formula, space group, case, theory, result, expt.
SrCaPt2Ga, Imm2, -, DFT-HSE06, frequency of the lowest Γ-point optical mode (negative values denote imaginary frequencies) 85.23 cm⁻¹, -
Ca3NAs, P63/mmc, -, DFT-HSE06, frequency of the lowest Γ-point optical mode (negative values denote imaginary frequencies) 21.00 cm⁻¹, -
PtAgCuAl, P42/mmc, -, DFT-HSE06, frequency of the lowest Γ-point optical mode (negative values denote imaginary frequencies) 68.41 cm⁻¹, -
Zr6GaGe, P-6m2, -, PET-OMat-S (machine-learned potential), frequency of the lowest Γ-point optical mode (negative values denote imaginary frequencies) 72.61 cm⁻¹, -
MgCd3STe3, Amm2, -, PET-OMat-S (machine-learned potential), frequency of the lowest Γ-point optical mode (negative values denote imaginary frequencies) 28.21 cm⁻¹, -
NbAl5, Amm2, -, HSE03, frequency of the lowest Γ-point optical mode (negative values denote imaginary frequencies) 103.8 cm⁻¹, -
Ni3FeAl4, P4/mmm, -, DFT-PBEsol, frequency of the lowest Γ-point optical mode (negative values denote imaginary frequencies) 124.2 cm⁻¹, -
PdAg2, P-3m1, on the lattice of PdZn2, DFT-HSE06, frequency of the lowest Γ-point optical mode (negative values denote imaginary frequencies) 114.4 cm⁻¹, -
rhombohedral LaAlO3, R-3c, +2.25% shear strain between [1-100] and [11-20], DFT-r2SCAN, frequency of the lowest Γ-point optical mode (negative values denote imaginary frequencies) 45.48 cm⁻¹; ε∞ (isotropic average) 4.396; long-wavelength refractive index n∞ averaged over polarisation directions 2.097, "unstrained LaAlO3 (R-3c): refractive index 2 (at 1240 nm, spectroscopic ellipsometry); unstrained LaAlO3 (perovskite, R-3c): electronic permittivity 4.51 (single crystal, FTIR reflectivity with factorized TO-LO fit)"
Ta2CrFe, Fm-3m, +3% biaxial strain in the (001) plane, PET-OMat-S (machine-learned potential), frequency of the lowest Γ-point optical mode (negative values denote imaginary frequencies) 140.4 cm⁻¹, -
Rb2AuCuTe2, P-6m2, -, MACE-MPA-0 (machine-learned potential), frequency of the lowest Γ-point optical mode (negative values denote imaginary frequencies) 30.34 cm⁻¹, -
Zn2ScPd2, C2/m, -, MACE-MPA-0 (machine-learned potential), frequency of the lowest Γ-point optical mode (negative values denote imaginary frequencies) 73.54 cm⁻¹, -